[r²SCAN+rVV10] Si₉C₇ [P3m1, no. 156], at p = 8 GPa: lattice parameter along the a axis = 2.814 Å, cell parameter along the c axis = 24.56 Å, theoretical density = 3.322 g/cm3, ⟨dNN⟩ = 1.866 Å, minimum first-shell coordination distance d_min of C = 1.529 Å, first-shell C bond distance (max.) = 1.889 Å
[HSE06 hybrid DFT] SrInN [P4/nmm, no. 129]: mean density of states in a window of roughly ±0.2 eV centred on EF = 0.131 states/eV per atom
[DFT (PBEsol)] Ru₂Ir₃Ag₃ [Pmm2, no. 25], cell parameters taken from Ru₂Co₃Ag₃: ⟨dNN⟩ = 2.650 Å, avg. NN distance at the Ir site (12 neighbors) = 2.688 Å
[GFN1-xTB (tight binding)] B₂PAs [P3m1, no. 156], (0001) in-plane biaxial strain of -2.4%: average volume per atom = 12.0 A^3/atom
[HSE06 hybrid DFT] HfZrSbAs [P3̄m1, no. 164]: calculated bandgap energy = 0.00 eV
[optPBE-vdW] Ca₂CrO₄ [I4/mmm, no. 139]: average volume per atom = 11.9 A^3/atom
[DFT (PBEsol)] CsScH₂P₂O₈ [P2₁/c, no. 14]: directionally averaged hole effective mass (harmonic mean) = 2.725 m_e
[vdW-DF] Sc₅Pt₄Ga [P4/mmm, no. 123] (remark: doubtful: it includes the strain energy of another functional's geometry): heat of formation = -1.16 eV atom⁻¹
[DFT (PBEsol)] Cd₂EuSb₂ [P3̄m1, no. 164]: net magnetization = 1.39 Bohr magnetons per atom; vs experimental value: saturation moment per atom 1.4 μB (trigonal, single crystal, in a saturating field, 2 K, isothermal magnetisation)
[HSE06+D3] C₅H₁₄ClN₃ [P2₁/c, no. 14]: average volume per atom = 8.6 A^3/atom; vs experimental value: volume 8.91 Å³/atom (120 K, diffraction)
[DFT (PBEsol)] BeCd2SSe2 [Cm] (remark: without LO-TO splitting): top zone-centre optical mode = 544 1/cm
[PET-OMat-S (machine-learned potential)] PtPd₂Tl [P4/mmm, no. 123]: stiffness matrix element C44 = 56.27 GPa, Poisson's ratio (Voigt–Reuss–Hill average) = 0.384, polycrystalline longitudinal sound velocity = 3.607 km s⁻¹, vt (polycrystal) = 1.566 km s⁻¹, θD from the mean sound velocity = 204.5 K